Crystal; Symmetry; Case; Theory; Remark; Result; measured
omega-phase Ti; -; -; PBEsol; -; "DOS near EF (about ±0.2 eV) 0.948 states/eV per atom; average Fermi velocity 2.320 10⁵ m/s; direction-averaged Drude plasma frequency 3.254 eV; in-plane Drude plasma frequency 3.244 eV; c-axis unscreened plasma energy 3.272 eV; ⟨ρλ⟩ (orientational average) 13.93 10⁻¹⁶ Ω m²"; Ti (P63/mmc): plasma energy 2.52 eV (Drude fit by eye to infrared optical constants)
rhombohedral Sb; -; at 0.5 GPa; PBE+D3(BJ); doubtful; DOS near EF (about ±0.2 eV) 0.084 states/eV per atom; -
MgY; Pm-3m; on the lattice of YZn; r2SCAN; -; "DOS near EF (about ±0.2 eV) 1.008 states/eV per atom; average Fermi velocity 3.308 10⁵ m/s; direction-averaged Drude plasma frequency 3.968 eV; ⟨ρλ⟩ (orientational average) 11.53 10⁻¹⁶ Ω m²"; -
TaBeSi; P6₃/mmc; on the lattice of BeHfSi; PBEsol; -; DOS near EF (about ±0.2 eV) 0.358 states/eV per atom; -